DFT results

Compound	Space group	Case	Theory	Result	experimental value
SrHo2Te3	P-3m1	-	r2SCAN	current spin polarization P (majority minus minority) 0.00 %; smallest principal value of the plasma frequency tensor 1.35 eV; plasma frequency maximized over polarization directions 3.49 eV; bulk resistivity times mean free path, ρ0λ 32.8 10⁻¹⁶ Ω m²; best-axis ρλ product 23.8 10⁻¹⁶ Ω m²; worst-axis ρλ product 136.4 10⁻¹⁶ Ω m²	-
tetradymite-type Bi2Te2Se	-	temperature: 300	r²SCAN+rVV10	highest principal lattice thermal conductivity (LTC) at 300 K from an r2SCAN phonon BTE calculation 2.56 W m⁻¹ K⁻¹; isotropic average of the lattice thermal conductivity tensor at 300 K without isotopic disorder (phonon Boltzmann equation, r2SCAN meta-GGA) 1.95 W m⁻¹ K⁻¹; Γ_4ph/Γ_total of heat-carrying phonons at 300 K (r2SCAN, BTE) 8.3 %; phonon mean free path at 50% cumulative lattice thermal conductivity at 300 K (BTE, r2SCAN) 42.3 nm; a-axis lattice thermal conductivity at 300 K (r2SCAN, phonon BTE) 2.56 W m⁻¹ K⁻¹; κph(300 K) parallel to b from the Peierls–Boltzmann equation at the r²SCAN level 2.56 W m⁻¹ K⁻¹	thermal conductivity 1.35 W/(m K) (in the basal plane, 300 K, less the electrons' part, lattice part)
B2O3	Pbcn	-	a fit to the RPA's screening (on r²SCAN's bands)	screening parameter 1.57 Å⁻¹	-
Y2NiRh	Fm-3m	-	PBEsol	mass per unit volume 7.41 g/cc; energy relative to the most stable decomposition products 37 meV/atom; density of states at the Fermi level 0.54 per eV per atom	-
Al2BiSb2	P3m1	-	r2SCAN	mass per unit volume 5.43 g/cc; energy relative to the most stable decomposition products 25 meV/atom; crystal binding energy relative to isolated atoms 3.10 eV atom⁻¹; density of states at the Fermi level 0.10 per eV per atom	-
CuZnTiO4	Imma	-	r²SCAN+U	mass per unit volume 5.30 g/cc; energy relative to the most stable decomposition products 27 meV/atom	-
TiTaRe2(12-38) surface	R-3m	-	PBEsol	surface formation energy 3.54 J/m2	-
zinc metasilicate	R3c	-	PBE0	electronic band gap at the PBE0 level 6.58 eV	-